IrZn4C3 (R-3m) by DFT-r2SCAN -> average volume per atom 11.0 A^3/atom
Co2FeSbO6 (Pna21) by r2SCAN+U -> magnetization M 0.00 μB/atom
TiV4CrGa2 (P42/mcm) by DFT-r2SCAN -> largest site-resolved magnetic moment 2.67 Bohr magnetons, magnetic polarization J 0.00 T, modulus of the electron spin polarization P(EF) 0.00 %, E(lowest non-FM order) − E(FM) -103 meV per magnetic atom
ZrRuSe (F-43m) by the RPA on formation and cohesion (on r2SCAN's orbitals) (remark: from hcp Zr) -> ACFDT-RPA formation energy -0.70 eV atom⁻¹
PdO2 (P-3m1) by r2SCAN+U -> magnetization M 0.00 μB/atom
ordered MnSn0.5Si0.5O3 (P-1) by r2SCAN+U+rVV10 -> average volume per atom 12.1 A^3/atom
CuSeS3 (P212121) by r2SCAN+rVV10 -> formation enthalpy -0.09 eV atom⁻¹
BeCoAlO4 (Pnma) by r2SCAN+U -> formation enthalpy -2.50 eV atom⁻¹
Ti4Te5 (P-1), spin-paired calculation by r2SCAN+rVV10 -> formation enthalpy -0.81 eV atom⁻¹
rhombohedral perovskite LaCuO3 by DFT-HSE06 -> magnetization M 0.00 μB/atom
Zn2Sb2S5 (P63/mmc) by r2SCAN+rVV10 -> average volume per atom 22.6 A^3/atom
S6O18 (P-1) by r2SCAN+D4 -> average volume per atom 13.6 A^3/atom; vs experimental value: S6O18 (Pna21): volume = 14.49 Å³/atom (diffraction)